Simulation summary

Calculations on Fe4CoCu3B4 in Amm2 with PET-OMat-S (machine-learned potential) yield an E$_{form}$ of -0.09 eV per atom.
Calculations on CdPb$_2$SeTe$_2$ in No. 139 with AM05 (remark: doubtful: it includes the strain energy of another functional's geometry) yield an E$_{form}$ of -0.34 eV per atom.
With optB86b-vdW, we obtain for NbSe$_6$W$_2$ in No. 8 (remark: doubtful: it includes the strain energy of another functional's geometry) an E$_{form}$ of -0.64 eV per atom.
Calculations on AlO$_6$Sn$_2$Ta in No. 148 with rev-vdW-DF2 yield an E$_{form}$ of -2.44 eV per atom.
With r2SCAN+rVV10, we obtain for CdMn$_3$Se$_2$Te$_2$ in No. 160 (remark: not the ground state; doubtful: it includes the strain energy of another functional's geometry) an E$_{form}$ of -0.65 eV per atom.
Calculations on RbPbCl$_3$ (rubidium lead trichloride) in No. 167 with DFT-HSE06 yield an E$_{form}$ of -1.59 eV per atom.
Calculations on Ni$_3$PdPt$_2$ in No. 156 with DFT (LDA) (remark: doubtful: it includes the strain energy of another functional's geometry) yield an E$_{form}$ of 0.08 eV per atom.
Calculations on CdSe in Fm-3m with SCAN+rVV10 yield an E$_{form}$ of -0.58 eV per atom. As measured, CdSe (α, P63mc) has a formation enthalpy of -142.6 kJ/mol, or -0.739 eV/atom (298.15 K, Knudsen/torsion effusion).
With DFT-PBEsol, we obtain for SnCd3SeTe3 in R3m an E$_{form}$ of -0.30 eV per atom.
With DFT-r2SCAN, we obtain for MoNiV$_2$ in No. 123 an E$_{form}$ of -0.07 eV per atom.
Calculations on MnNi3Pt in I4mm with DFT-HSE06 (remark: not the ground state; doubtful: it includes the strain energy of another functional's geometry) yield an E$_{form}$ of -0.21 eV per atom.
Calculations on GaHf$_6$NSc in No. 156 with PET-OMat-S (machine-learned potential) yield an E$_{form}$ of -0.47 eV per atom.
Calculations on Rh3CuAl2 in P3m1 with DFT (LDA) yield an E$_{form}$ of -0.39 eV per atom.
Calculations on Fe$_5$Ge$_2$ in No. 12 (moments aligned ferromagnetically) with DFT-PBEsol yield an E$_{form}$ of -0.09 eV per atom.
Calculations on BeHgGe2As4 in Aem2 with SOGGA11 (remark: doubtful: it includes the strain energy of another functional's geometry) yield an E$_{form}$ of -0.01 eV per atom.
Calculations on AsLiNa$_2$Se$_4$ in No. 82 with DFT-PBEsol yield an E$_{form}$ of -0.67 eV per atom.
Calculations on Al$_7$As$_3$NP$_3$ in No. 160 with SevenNet-0 (machine-learned potential) yield an E$_{form}$ of -0.52 eV per atom.
With DFT (LDA), we obtain for CdPbSe$_4$Zn in No. 82 (remark: doubtful: it includes the strain energy of another functional's geometry) an E$_{form}$ of -0.32 eV per atom.
Calculations on In$_2$Mg$_2$S$_3$Te$_2$ in No. 164 with rSCAN (remark: doubtful: it includes the strain energy of another functional's geometry) yield an E$_{form}$ of -0.98 eV per atom.
Calculations on B$_4$NbZr$_2$ in No. 71 with DFT (LDA) yield an E$_{form}$ of -0.84 eV per atom.
With DFT-r2SCAN, we obtain for Co$_5$Fe$_2$Ni in No. 139 (remark: doubtful: it includes the strain energy of another functional's geometry) an E$_{form}$ of -0.04 eV per atom.
Calculations on Mg$_2$O$_7$Zn$_5$ in No. 44 (Imm2 configuration, 29% heteroatomic pairs) with MACE-MPA-0 (machine-learned potential) yield an E$_{form}$ of -1.91 eV per atom.
With DFT (LDA), we obtain for IrSiZr in No. 62 (remark: doubtful: it includes the strain energy of another functional's geometry) an E$_{form}$ of -1.17 eV per atom.
Calculations on MgV$_2$O$_6$ (magnesium metavanadate) in No. 162 with DFT-PBEsol yield an E$_{form}$ of -2.44 eV per atom. Experimentally, MgV2O6 (C2/m) has a formation enthalpy of -2200 kJ/mol (298 K, Kubaschewski's thermochemical tables).
Calculations on AlCu$_2$GaS$_4$ in No. 1 with MACE-MPA-0 (machine-learned potential) yield an E$_{form}$ of -0.66 eV per atom.
With TPSS, we obtain for Ca$_2$CuFeO$_4$ in No. 65 (remark: doubtful: it includes the strain energy of another functional's geometry) an E$_{form}$ of -1.94 eV per atom.
With PET-OMat-S (machine-learned potential), we obtain for Co$_5$Ga$_6$Mn in No. 71 an E$_{form}$ of -0.22 eV per atom.
With DFT-PBEsol, we obtain for CaCu$_2$Se$_2$ in No. 164 an E$_{form}$ of -0.84 eV per atom.
Calculations on Al$_4$Ge$_2$NiY$_2$ in No. 139 with optPBE-vdW yield an E$_{form}$ of -0.65 eV per atom.
With RPA@r2SCAN, we obtain for CuInSb in No. 107 an E$_{form}$ of 0.15 eV per atom.
With DFT (LDA), we obtain for CoMnSe$_2$ in No. 115 (remark: doubtful: it includes the strain energy of another functional's geometry) an E$_{form}$ of -0.23 eV per atom.
With DFT-PBEsol, we obtain for Mo8Ru in I4/mmm an E$_{form}$ of 0.07 eV per atom.